formula & symmetry & system & functional & remark & result & experiment \\
\hline
ErCrF6 & Fm-3m & - & r2SCAN+U & - & E$_{form}$ -3.8 eV per atom & - \\
Mg$_{3}$Pt$_{5}$ & Cmmm, no. 65 & - & r²SCAN & - & density 14.19 g cm⁻³; energy relative to competing phases 1 meV atom⁻¹; cohesive energy 4.96 eV per atom; density of states at the Fermi level 0.49 per eV per atom & - \\
MgPtSi & Pnma, no. 62 & compare: mixture & RPBE & - & RPBE band gap 0.00 eV & MgPtSi (phase not stated): band gap = 0 eV (a metal, no gap) \\
CrTaO4 & Cmmm & - & HSE & - & theoretical E$_{g}$^dir 2.73 eV; density 7.61 g cm⁻³; energy relative to competing phases 25 meV atom⁻¹ & CrTaO4 (alloy, P42/mnm): band gap = 2.82 eV (UV-vis diffuse reflectance) \\
VPd$_{15}$B$_{8}$ & Cm, no. 8 & - & LDA & - & average volume per atom 12 A^3/atom & - \\
CoCu$_{3}$Al$_{4}$(211) slab & Im-3m, no. 229 & no spin & r²SCAN & - & specific surface energy 1.6 J m-2 & - \\
Ge$_{3}$TeS$_{2}$(11-20) slab & P3m1, no. 156 & - & r2SCAN+rVV10 & a learned potential puts a cut that couldn't be used 0.12 J/m² lower & depth of the conduction band minimum below the vacuum level in semilocal DFT 4.09 eV; ionisation potential from a semi-local functional 4.69 eV & - \\
ZrGe & Cmcm & (010) surface & r²SCAN & - & specific surface energy 1.2 J m-2 & - \\
MgPd$_{14}$Pt & P4/mmm, no. 123 & - & r²SCAN & - & site magnetic moment (max.) 0.41 Bohr magnetons; μ$_{0M}$ 0.23 T; modulus of the electron spin polarization P(E$_{F}$) 51 %; energetic preference for ferromagnetism over the lowest-lying alternative ordering 5 meV per magnetic atom & - \\
Cd$_{5}$SeS$_{4}$ & R3m, no. 160 & arsenic atom occupying a selenium lattice site & r2SCAN+rVV10, against HSE06's band edges & - & acceptor ionization energy ΔE$_{A}$ from the valence band edge 1.00 eV; min(E$_{T}$ − E$_{V}$, E$_{C}$ − E$_{T}$) for the deepest defect level 0.71 eV & - \\
Zn$_{2}$TeSe(001) slab & I-42d, no. 122 & - & r2SCAN+rVV10 & - & specific surface energy 0.6 J m-2 & - \\
Li$_{3}$Pb(111) slab & Fm-3m, no. 225 & - & r²SCAN & - & specific surface energy 0.6 J m-2 & - \\
La$_{3}$Pd$_{6}$Ga$_{2}$ & Im-3m, no. 229 & - & r²SCAN & - & density 8.89 g cm⁻³; energy relative to competing phases 47 meV atom⁻¹; cohesive energy 4.67 eV per atom; density of states at the Fermi level 0.64 per eV per atom & - \\
LaP3O9 & C2221 & - & an estimate of Ce³⁺'s light (r2SCAN+U ΔSCF and a learned potential's force constants, scaled to measurement) & - & estimated photon energy of 5d → 4f emission from trivalent cerium 4.15 eV & - \\
Mg$_{2}$Sc$_{3}$CrS$_{8}$ & R-3m, no. 166 & - & r²SCAN & - & site magnetic moment (max.) 2.80 Bohr magnetons; μ$_{0M}$ 0.00 T; energetic preference for ferromagnetism over the lowest-lying alternative ordering -5 meV per magnetic atom & - \\
Hf$_{5}$Si$_{3}$N & P6$_{3}$/mcm, no. 193 & interstitial phosphorus atom & r²SCAN & with one N atom pushed out of its site, with the framework broken & P binding energy (one added atom) -1.96 eV & - \\
CrSI & Pmmn, no. 59 & - & HSE & - & theoretical E$_{g}$^dir 1.52 eV & - \\
Sc2NiIr5B2 & P4/mbm & - & r²SCAN & - & average volume per atom 13 A^3/atom & - \\
Ba4In2Te2Se5 & P4/mbm & - & r²SCAN & - & shear modulus of elasticity 16 GPa; elastic modulus (E) 40 GPa & - \\
In$_{2}$SeS$_{2}$ & Cc, no. 9 & - & r²SCAN & - & net magnetization 0.0 μ_B/atom & - \\
Yb$_{4}$Ni$_{2}$C$_{5}$ & Pmm2, no. 25 & - & r²SCAN & - & density 9.53 g cm⁻³; energy relative to competing phases 49 meV atom⁻¹; cohesive energy 5.34 eV per atom; density of states at the Fermi level 1.41 per eV per atom & - \\
ZnAlON & Pmc2$_{1}$, no. 26 & start: r²SCAN & G0W0@r2SCAN & - & minimum direct gap from r²SCAN-based G₀W₀ 4.53 eV; difference between the direct and fundamental band gaps (G0W0 from r2SCAN) 0.44 eV & - \\
Hf$_{2}$GaN & P6$_{3}$/mmc, no. 194 & dilute limit of Ag doping & r²SCAN & - & enthalpy of dissolution per Ag atom 0.71 eV; E$_{sol}$(Ag) at the solubility limit 0.71 eV; misfit volume of Ag 3.6 Å^3 & - \\
PbAs$_{2}$O$_{6}$ & P-31m, no. 162 & - & the study of doping limits (r2SCAN, against HSE06's band edges) & - & upper limit of the Fermi level under n-type doping, measured down from the CBM 1.03 eV; p-type pinning level E$_{pin}$ − E$_{VBM}$ 0.54 eV & - \\